[r2SCAN] La8Ag2C (space group No. 12): volume per atom = 32 A^3/atom
[r2SCAN] hilgardite-type Pb2B5O9I: volume per atom = 13 A^3/atom; vs observed: volume 12.98 Å³/atom (293 K, diffraction)
[r2SCAN] Cr2MnC2 (space group No. 63): volume per atom = 9 A^3/atom
[r2SCAN] MgNbNi2Sn2 (space group No. 160): volume per atom = 18 A^3/atom
[r²SCAN+U] CeZrV2O6 (space group No. 146): volume per atom = 12 A^3/atom
[r²SCAN+rVV10] C13H7Cl3O3 (space group No. 2): volume per atom = 11 A^3/atom
[r2SCAN] SrMgAu2In (space group I-4m2): volume per atom = 24 A^3/atom
[r2SCAN] Mg4SnS6 (space group Cc): volume per atom = 23 A^3/atom
[r2SCAN] K4GdNp3O12 (space group No. 229): volume per atom = 16 A^3/atom
[r2SCAN] Hf2MnPt (space group No. 123): volume per atom = 17 A^3/atom
[r2SCAN] RhPt2 (space group No. 71): volume per atom = 15 A^3/atom
[r²SCAN+rVV10] Sr2YbSbBr3 (space group No. 123): volume per atom = 35 A^3/atom